Simulation summary

* WMoC (Pca21), -0.8% uniaxial strain along [001]: MACE-MPA-0 (machine-learned potential) E_strained − E_unstrained 0.805 meV/atom, uniaxial stress (+ tensile, − compressive) -2.575 GPa
* As3BGa3N (Cm, monoclinic): PET-MAD-S 1.6 (machine-learned potential) volume 17.5 Å³/atom
* RbCl2 (I4/mmm): PBEsol mh* (harmonic average over directions) 1.164 m₀
* C18H10Cl2O2S2 (P-1, triclinic): rVV10 theoretical direct gap Eg,dir 1.243 eV [measured: optical gap 2.08 eV (295 K, optical spectroscopy)]
* NiNb (Pm-3m): r²SCAN (remark: without LO-TO splitting) top zone-centre optical mode 127 cm^-1
* NO3Sr2Ta (Immm, orthorhombic), under an applied pressure of 8 GPa: GLLB-SC (remark: doubtful) effective mass of electrons 0.34 m₀
* lead zinc sulfide (Pb3Zn2S5) (I4/mmm, tetragonal): HSE06 effective mass of electrons 0.21 m₀
* AuC2GeMo4 (P-6m2, hexagonal): HISS volume 13.3 Å³/atom
* AsCdGe2P3Sn (P1, triclinic): PBEsol volume 22.2 Å³/atom
* calcium manganese ruthenium silicide (CaMnRuSi2) (I-4m2, tetragonal), up-up-down magnetic order: HISS net spin moment 0.17 μB/atom
* Cl2O2Se (Fdd2, orthorhombic), under an applied pressure of 4 GPa: rev-vdW-DF2 (remark: doubtful) mh* (harmonic average over directions) 2.752 m₀
* F30O6Se7 (R-3, rhombohedral): r²SCAN effective mass of electrons 1.79 m₀
* intermetallic Mg4Pt2PdIn (R-3m, rhombohedral): r2SCAN+rVV10+SOC volume 16.6 Å³/atom
* strontium titanium iron oxide (Sr3TiFe2O9) (P4/mmm, tetragonal), uniaxially strained by +1.6% along [110]: TASK N(E) within ~0.4 eV of EF 0.128 states/eV per atom, degree of spin polarisation around EF 36.88 %, maximum atom-resolved spin moment 3.627 μ_B
* Y2InGaAl3Sb7 (Cm): PET-OMat-S+D3(BJ) (machine-learned potential) (remark: without LO-TO splitting) top zone-centre optical mode 355 cm^-1
* ScTaMoIr (F-43m): PBEsol (remark: without LO-TO splitting) top zone-centre optical mode 273 cm^-1
* Ag2BaF2SrTe2 (P4mm, tetragonal): PET-MAD-S 1.6 (machine-learned potential) C44 25.44 GPa, VRH Poisson's ratio 0.301, polycrystalline P-wave velocity 3.509 km s⁻¹, polycrystalline transverse sound velocity 1.873 km s⁻¹, Debye temperature from elastic constants 216.1 K
* magnesium cadmium zinc selenide (Mg2CdZnSe4) (Cm, monoclinic): r²SCAN ⟨d⟩ from the Se site to its 4 NNs 2.564 Å
* Ca2Al2Se5 (P-3m1): r2SCAN+D3(BJ) volume 25.6 Å³/atom
* cadmium beryllium selenide (Cd2Be3Se5) (I-4m2, tetragonal): MS0 mh* (harmonic average over directions) 0.389 m₀
* AgGaSO (Pc), P1 order with 50% unlike pairs: PBEsol effective mass of electrons 0.15 m₀
* Fr2KAlCl6 (Fm-3m): HSE06 E_form -1.93 eV per atom
* gold nickel arsenide (Au5NiAs) (P4/mmm, tetragonal): LDA N(E) within ~0.2 eV of EF 0.549 states/eV per atom, C11 168.9 GPa, C12 136.8 GPa, C13 135.8 GPa, C33 144.1 GPa, C44 41.46 GPa
* intermetallic V3Cr5 (P4/mmm, tetragonal): rSCAN N(E) within ~0.2 eV of EF 0.604 states/eV per atom
* intermetallic Y3Ni2MnAl3 (P-62m, hexagonal), up-up-down magnetic order: LDA (VWN) (remark: doubtful) ΔE vs. the calculation with initially parallel spins -15.31 meV per Mn atom
* Ge2HgMgP4 (I-4, tetragonal): r²SCAN B0 74 GPa
* O2Sr2Te2Zr (I4/mmm, tetragonal): PBEsol polycrystalline transverse sound velocity 2.708 km s⁻¹, Debye temperature from elastic constants 316.9 K
* Ge2NSc4 (I4/mmm, tetragonal): HSE06 (remark: doubtful: it includes the strain energy of another functional's geometry) E_form -1.20 eV per atom
* intermetallic CoNiIn12 (I4/mmm, tetragonal), under biaxial strain of -0.75% in the (110) plane: r²SCAN (remark: doubtful) E_strained − E_unstrained 0.989 meV/atom
* As2Mg4PRb (P4/mmm, tetragonal), with the lattice vectors of CsMg4PAs2: HSE06 theoretical direct gap Eg,dir 2.163 eV
* AuH4NTe4W (I-4, tetragonal), with the lattice vectors of AgH4WNTe4: HSE06+D3 theoretical direct gap Eg,dir 1.305 eV
* potassium barium bismuth oxide (KBa2BiO5) (Immm, orthorhombic), under biaxial strain of -0.5% in the (010) plane: LAK effective mass of electrons 0.74 m₀